Calculated properties

With r²SCAN+rVV10, we obtain for RbTiBr3 in Cmcm a net magnetization of 0.0 μ_B/atom.
Calculations on N<sub>5</sub>V<sub>4</sub>Zr in No. 166 (NSP calculation) with GGA-PBE yield a bulk modulus K of 290 GPa.
Calculations on CuOCN in R3m with r²SCAN+rVV10 yield an atomic volume of 12 A^3/atom.
With r²SCAN, we obtain for BaMgN<sub>2</sub>Zn in No. 164 a ΔH<sub>f</sub> of -0.5 eV atom⁻¹.
Calculations on defect chalcopyrite CdAl2Te4 in I-4 with r²SCAN yield a calculated E<sub>g</sub> of 2.2 eV.
With r²SCAN, we obtain for Co<sub>15</sub>La<sub>2</sub>Li<sub>2</sub> in No. 166 a ΔH<sub>f</sub> of 0.0 eV atom⁻¹.
Calculations on O<sub>6</sub>Rb<sub>2</sub>SbTa in No. 225 with r²SCAN yield a ΔH<sub>f</sub> of -2.2 eV atom⁻¹.
With GGA-PBE, we obtain for GaPd<sub>2</sub>Y in No. 62 an elastic shear modulus of 32 GPa and a modulus of elasticity of 87 GPa.
Calculations on Co<sub>2</sub>EuSi<sub>2</sub> in No. 139 with r²SCAN yield a highest magnetic moment on any atom of 6.65 μ_B, a μ<sub>0M</sub> of 1.05 T, a modulus of the electron spin polarization P(E<sub>F</sub>) of 47 % and an energy advantage of parallel spin alignment over the best alternative arrangement of 2 meV per magnetic atom.
Calculations on CaCdN<sub>2</sub>Sr in No. 156 with r²SCAN yield a calculated E<sub>g</sub> of 0.6 eV.
Calculations on Mg<sub>2</sub>Mn<sub>3</sub>NiO<sub>8</sub> in No. 8 with r²SCAN yield a net magnetization of 0.0 μ_B/atom.
With GGA-PBE, we obtain for La2MoO6 in C2/c an atomic volume of 15 A^3/atom. As measured, La2MoO6 (I-42m) has a volume of 14.85 Å³/atom (diffraction).